{"compound": "ScSbMn2O6", "space_group": "R3", "method": "HISS", "remark": "not the ground state", "largest spin moment on one atom [μB]": 4.415, "observed": "ordered moment = 4.62 μB (for Mn, 4 K, neutron powder diffraction)"}
{"compound": "LiYNiSi", "space_group": "F-43m", "system": "on the lattice of LiYPdSi", "method": "TASK", "largest spin moment on one atom [μB]": 0.000}